Calculated properties

NaRh5P3 (Pnma), helium interstitial
functional: r2SCAN
binding energy of one added He atom: -1.92 eV
volume that one added He atom takes up: 4.4 Å³
change of the cell's net moment with one He atom added: 0.00 μB

KCu3O4 (P4/mmm)
functional: r2SCAN+U+rVV10
formation energy: -0.9 eV/atom

Nb3IrB4 (P-6m2)
functional: r2SCAN
formation energy: -0.7 eV/atom

BaMg2Pt (Cmcm)
functional: r2SCAN+rVV10
surface energy of the lowest termination of the easiest face: 0.36 J/m²
work function of the lowest termination of the easiest face: 2.37 eV

EuAg3MgIr3(SO4)8(001) (C2/m)
functional: r2SCAN
surface energy: 0.6 J/m2

CaAlSbTe (P6_3mc)
functional: HSE06
computed least direct gap: 1.73 eV
computed band gap with spin-orbit coupling: 1.28 eV

CuInSe2 (Pbam)
functional: r2SCAN+rVV10
formation energy: -0.5 eV/atom
observed: CuInSe2 (I-42d): formation enthalpy = -200 kJ/mol

NiCu4Be4Tl(001) (P4/nmm)
functional: r2SCAN
surface energy: 0.4 J/m2

Na3Er4Pd24AuO32 (Im-3)
functional: r2SCAN
formation energy: -1.2 eV/atom

ErSiBO5 (P21/c)
functional: r2SCAN
remark: 4f moments left out
magnetic moment: 0.0 μB/atom

Na6HgTe3 (I4/mmm)
functional: r2SCAN+rVV10
bulk modulus: 23 GPa

NaZrPd6 (P4/mmm)
functional: r2SCAN
magnetic moment: 0.0 μB/atom

RhIrO4 (Cmmm)
functional: r2SCAN
computed band gap: 0.0 eV

LiMg2AlV4O8 (C222)
functional: r2SCAN+U
shear modulus: 114 GPa
Young's modulus: 282 GPa

SrCe2O2 (I4/mmm)
functional: r2SCAN
density: 4.19 g/cm³
cohesive energy: 5.45 eV/atom

CuAl2-type Mn2B
functional: r2SCAN
largest atomic moment: 2.62 μB
magnetisation: 0.00 T
size of the spin polarisation at Fermi level: 0.00 %
lead of parallel spins over the best other order: -279 meV per magnetic atom

Ca4Au2Se3 (P-3m1)
functional: r2SCAN
electronic permittivity by r2SCAN: 7.96

BaCuSeF (P4/nmm)
functional: HSE06
computed band gap: 2.6 eV
observed: band gap = 3.0 eV (optical measurement)

Ga16Sn7RuO40 (P1)
functional: r2SCANh
remark: the magnetic order is undecided
largest atomic moment: 1.12 μB
magnetisation: 0.03 T

Cs2TaNiAs2 (P-4m2)
functional: r2SCAN+rVV10
shear modulus: 6 GPa
Young's modulus: 17 GPa

Ag2CdSnSe2S2 (Pm)
functional: r2SCAN+rVV10
magnetic moment: 0.0 μB/atom

TiNi4Cd (F-43m)
functional: r2SCAN
bulk modulus: 185 GPa

BaMg2(AsO4)2 (R-3)
functional: r2SCAN
volume: 13 Å³/atom

Y2SbO2 (I4/mmm)
functional: r2SCAN
shear modulus: 36 GPa
Young's modulus: 95 GPa